| crystal | symmetry | system | functional | remark | volume [Å³/atom] | lab value |
|---|---|---|---|---|---|---|
| CuAgSb2S4 | Pmn2_1, No. 31 | - | MACE-MPA-0 (machine-learned potential) | - | 23.1 | - |
| W4C3 | R-3m, No. 166 | - | DFT (r2SCAN) | - | 11.3 | - |
| Sc4BAs2 | I4/mmm, No. 139 | - | DFT-PBEsol | - | 19.0 | - |
| B5P2BiSb2 | R3m | - | DFT-PBEsol | - | 15.8 | - |
| zircon-type LuVO4 | I41/amd | - | DFT (r2SCAN) | - | 12.8 | volume 12.80 Å³/atom (298 K, diffraction) |
| Yb3InC | Pm-3m, No. 221 | -1.5% [111] uniaxial strain | GAM | - | 26.3 | - |
| Hf3SnO8 | P-4m2, No. 115 | - | DFT-PBEsol | - | 11.1 | - |
| Mo2Ag3Co3 | Amm2, No. 38 | -1.5% [010] uniaxial strain | EAM (force field) | - | 14.9 | - |
| LiHTe | Pmc21 | - | DFT (r2SCAN) | - | 23.5 | - |
| L12 Fe3Ge | - | -2% [001] uniaxial strain | SCAN+rVV10 | - | 11.9 | unstrained Fe3Ge (P63/mmc): volume 12.21 Å³/atom (diffraction) |
| CrNi6Sn | P4/mmm, No. 123 | - | MACE-MPA-0 (machine-learned potential) | - | 12.0 | - |
| Mn2PbAl | P4/mmm | - | MACE-MPA-0 (machine-learned potential) | doubtful: it relaxed to a cell whose proportions differ from the given one's by over 8% | 17.6 | - |
| Sr4PbS5 | I4/m, No. 87 | - | PET-MAD-S 1.6 (machine-learned potential) | - | 27.5 | - |
| Sn4Ge5Si5 | R3m, No. 160 | - | DFT-PBEsol | - | 25.0 | - |
| BaTi2GaO6 | Cm, No. 8 | - | DFT (r2SCAN) | - | 11.6 | - |
| Hf4SnS7Se3 | P3m1 | - | rev-vdW-DF2 | - | 23.1 | - |
| monoclinic AgCNS | - | - | DFT-PBEsol | - | 17.3 | volume 17.71 Å³/atom (diffraction) |
| Cd7S6Te | R-3m, No. 166 | - | DFT (r2SCAN) | - | 21.4 | - |
| Be2Hf | P6/mmm, No. 191 | +2.25% [11-20] uniaxial strain | hybrid DFT (HSE06) | - | 13.2 | - |
| TiO2 | R3m, No. 160 | - | vdW-DF-cx | - | 11.2 | TiO2 (P42/mnm): volume 10.39 Å³/atom (diffraction) |
| Al2S3 | C2/c, No. 15 | - | DFT (r2SCAN) | - | 17.8 | - |
| Cs2YScO4 | P-3m1 | - | SevenNet-l3i5 (machine-learned potential) | - | 17.7 | - |
| ZrS | P63/mmc | - | PET-OMat-S (machine-learned potential) | - | 17.7 | ZrS (P4/nmm): volume 19.88 Å³/atom (diffraction) |
| Pb5CdS6 | P-3m1, No. 164 | at p = 2 GPa | DFT (r2SCAN) | - | 24.7 | - |